Task: estimate the r2SCAN meta-GGA result for Ir₉Si₅ [P3̄m1, No. 164].
Answer: mean atomic volume 14.5 A^3/atom

Q: What does Boltzmann equation in r2SCAN, with Au's mass set to 107.9 give for AuCuSiTe₃ [Cc, No. 9] (temperature: 300, mass of: Au, mass: 107.9)?
A: The Tr(κ_ph)/3 at T = 300 K from the phonon Boltzmann equation at the r2SCAN level, with one atomic species assigned a different mass is 0.84 W/(m K), the maximum directional κ_L at 300 K from the r2SCAN phonon Boltzmann transport equation with one element's mass modified is 0.88 W/(m K), the smallest principal component of the lattice thermal conductivity tensor at 300 K from the Boltzmann transport equation with r²SCAN and a modified mass for one element is 0.81 W/(m K), the ratio of maximum to minimum directional lattice thermal conductivity at 300 K from the Boltzmann transport equation with r2SCAN and an altered atomic mass for one element is 1.08, the mean phonon thermal conductivity of the isotopically pure crystal at 300 K from the Boltzmann transport equation in r2SCAN, with the mass of one element altered is 0.85 W/(m K) and the mean fractional linewidth ⟨Γ/ω⟩ at T = 300 K from the phonon BTE (r2SCAN, one element assigned a different mass) is 6.00 %.

Task: estimate the r2SCAN meta-GGA result for Hf₇ZnY₈N₁₆ [R3̄m, No. 166].
Answer: density 9.08 g cm⁻³, E_compound − E_competing phases 60 meV atom⁻¹, energy of cohesion 6.72 eV per atom and total DOS at the Fermi energy 0.18 per eV per atom

Q: What does r2SCAN meta-GGA give for Zn₆GeO₈ [P4̄2m, No. 111]?
A: The G is 38 GPa and the E-modulus is 104 GPa.

Task: estimate the r2SCAN meta-GGA result for Fe3Ni2Pt6Sn2 [I-43m].
Answer: mean atomic volume 14.9 A^3/atom

Task: estimate the r2SCAN+rVV10 result for niobium oxynitride (NbON) [Pca2₁, No. 29].
Answer: computed band-gap energy 1.65 eV
In experiments on NbON (P21/c), the band gap is 2.1 eV (film).

Q: What does r2SCAN meta-GGA give for PtMnBiO₅ [Pbam, No. 55] (temperature: 300) (remark: without scattering by spins)?
A: The maximum directional lattice thermal conductivity at 300 K from the Boltzmann transport equation with r2SCAN is 4.65 W/(m K), the average lattice thermal conductivity κ_L at 300 K without isotope scattering (Boltzmann transport equation, r2SCAN) is 3.91 W/(m K), the r2SCAN phonon thermal conductivity in the a direction at 300 K from Boltzmann transport theory is 3.15 W/(m K), the b-axis lattice thermal conductivity at 300 K from the Boltzmann transport equation with r2SCAN is 3.85 W/(m K) and the c-axis lattice thermal conductivity at 300 K from the Boltzmann transport equation with r2SCAN is 4.65 W/(m K).

Q: What does Meep, on r2SCAN give for WTiSi₄ [P4/mmm, No. 123]?
A: The polarization extinction ratio (PER) of the wire grid at 365 nm is 45.1 dB and the optical transmission through the wire-grid polarizer (WGP) at 365 nm is 61 %.

Task: estimate the r2SCAN meta-GGA result for silicon ditelluride (SiTe₂) [I4̄2d, No. 122].
Answer: density 4.53 g cm⁻³, E_compound − E_competing phases 7 meV atom⁻¹ and energy of cohesion 3.17 eV per atom
As measured, SiTe2 (CdI2 type, P-3m1) has a density of 4.39 g/cm³ (pycnometry).

Q: What does r2SCAN meta-GGA give for FeDyB₄ [Cmmm, No. 65]?
A: The smallest unscreened plasma frequency for any polarisation direction is 2.47 eV, the ω_p (maximum over directions) is 3.07 eV, the intraband plasma frequency for a-axis polarisation is 3.01 eV, the ω_p,b is 2.47 eV, the c-axis plasma frequency is 3.07 eV and the root mean square Fermi velocity is 4.07 10⁵ m/s.

Task: estimate the r2SCAN+rVV10 result for TaK₃SeS₃ [R3c, No. 161].
Answer: E_f -1.43 eV per atom

Task: estimate the r2SCAN meta-GGA result for PbPa₂C [P3̄m1, No. 164].
Answer: net magnetization 0.00 μB per atom

Task: estimate the HSE06 hybrid DFT result for CsNaY3(O2)F9 [P-6m2].
Answer: computed band-gap energy 6.60 eV

Q: What does r2SCAN meta-GGA give for CsAlSeS [Cc]?
A: The mean atomic volume is 33.1 A^3/atom.

Q: What does DFT (PBEsol) give for WRe [P4/nmm]?
A: The mean atomic volume is 15.2 A^3/atom.

Task: estimate the r2SCAN+rVV10 result for SnCdCs₂Se₄ [C2/c, No. 15].
Answer: net magnetization 0.00 μB per atom